compound & space group & system & theory & volume [Å³/atom] & expt. \\
\hline
CdSc2Ag & P4/mmm & - & DFT-HSE06 & 21 & - \\
Pd$_{2}$PtZr & No. 123 & - & r2SCAN+rVV10 & 16 & - \\
La$_{4}$O$_{4}$Pb$_{3}$Sn & No. 107 & - & HSE12s+SOC & 24 & - \\
AgBa$_{2}$Cu$_{3}$O$_{4}$ & No. 12 & +2% uniaxial strain along [010] & PET-OMAD-S (machine-learned potential) & 17 & - \\
Fe2NiZnN & P4/mmm & - & r2SCAN+rVV10 & 11 & - \\
double perovskite Br$_{6}$Cs$_{2}$InNa & - & - & DFT-r2SCAN & 35 & - \\
vanadium(IV) sulfide & No. 166 & - & optB86b-vdW & 17 & - \\
Heusler Cu$_{2}$InSc & No. 225 & - & DFT (LDA) & 15 & volume 16.09 Å³/atom (diffraction) \\
Bi$_{2}$CaO$_{6}$Zr & No. 148 & - & MACE-MPA-0 (machine-learned potential) & 16 & - \\
zinc-blende CdS & F-43m & -1% uniaxial strain along [001] & DFT-r2SCAN & 25 & unstrained CdS (F-43m): volume 24.81 Å³/atom (diffraction) \\
Bi$_{5}$O$_{12}$SbW & No. 1 & +4.5% biaxial strain in the (010) plane & DFT-PBEsol & 16 & - \\
LaHSe2 & P21/m & - & DFT-PBEsol & 24 & - \\
InN$_{2}$Sc & No. 160 & -0.75% uniaxial strain along [0001] & DFT-PBEsol & 15 & - \\
C$_{5}$Sn$_{3}$ & No. 215 & - & PET-OMat-S (machine-learned potential) & 13 & - \\
AgAuS & No. 11 & -1% biaxial strain in the (100) plane & r2SCAN+rVV10 & 22 & - \\
Ti5VNiPd & Pmm2 & +3% biaxial strain in the (100) plane & PET-OMat-S (machine-learned potential) & 16 & - \\
barium monoxide & No. 136 & - & DFT-PBEsol & 26 & - \\
C$_{3}$Ta$_{3}$W$_{2}$Zr & No. 156 & - & HISS & 14 & - \\
Al$_{3}$Ga$_{2}$N$_{5}$ & No. 160 & -1.2% biaxial strain in the (0001) plane & DFT-r2SCAN & 11 & - \\
AsBi$_{2}$Sb$_{5}$Ti$_{4}$ & No. 38 & - & DFT (LDA) & 21 & - \\
AgMgNiSc & No. 216 & - & DFT-HSE06 & 17 & - \\
2H-SiC & P63mc & -1.2% uniaxial strain along [1-100] & DFT-r2SCAN & 10 & unstrained SiC (P63mc): volume 10.34 Å³/atom (diffraction) \\
CGaTaTi & No. 164 & - & DFT-HSE06 & 14 & - \\
Ge$_{3}$Si$_{7}$ & No. 160 & - & MS-B86bl & 21 & - \\
MgRu$_{2}$W & No. 123 & - & DFT-r2SCAN & 15 & - \\
BaGa$_{2}$S$_{2}$Se$_{2}$ & No. 66 & - & DFT-PBEsol & 27 & - \\
AgI$_{4}$Rb$_{2}$Tl & No. 10 & - & DFT (LDA) & 38 & - \\
AlCu$_{4}$Hf & No. 216 & - & DFT-r2SCAN & 14 & - \\
GaSbSn & No. 164 & -1.5% uniaxial strain along [1-100] & DFT-PBEsol & 31 & - \\
AlCoCuTi & No. 25 & - & WC & 13 & - \\
LiBaBi & P4/nmm & - & SevenNet-l3i5 (machine-learned potential) & 34 & - \\
Pb4SSe2Te & P2/m & +1.6% biaxial strain in the (001) plane & GFN1-xTB (tight binding) & 27 & - \\